With r²SCAN+rVV10, we obtain for SrAlSiN3 (space group Cc) a volume per atom of 12.2 Å³/atom.
In experiments on Cr3KO8 (C2/m), the volume is 14.85 Å³/atom (diffraction). With HSE06, we obtain for monoclinic Cr<sub>3</sub>KO<sub>8</sub> (space group C2/m, no. 12) a volume per atom of 15.4 Å³/atom.
With HSE06, we obtain for cubic Pd<sub>2</sub>La<sub>2</sub>O<sub>7</sub> (space group Fd-3m, no. 227) a volume per atom of 13.0 Å³/atom.
With r²SCAN, we obtain for cubic ZnIr<sub>2</sub>Mn (space group Fm-3m, no. 225) a volume per atom of 13.6 Å³/atom.
Calculations on rhombohedral Ti<sub>8</sub>C<sub>5</sub> (space group R-3m, no. 166) with r²SCAN yield a volume per atom of 12.4 Å³/atom.
Calculations on monoclinic ThCCl (space group C2/m, no. 12) with r²SCAN+rVV10 yield a volume per atom of 21.7 Å³/atom.
With r²SCAN, we obtain for In24NbAs7O56 (space group C2) a volume per atom of 11.5 Å³/atom.
Calculations on trigonal TiHfN (space group P3m1, no. 156) with r²SCAN yield a volume per atom of 14.0 Å³/atom.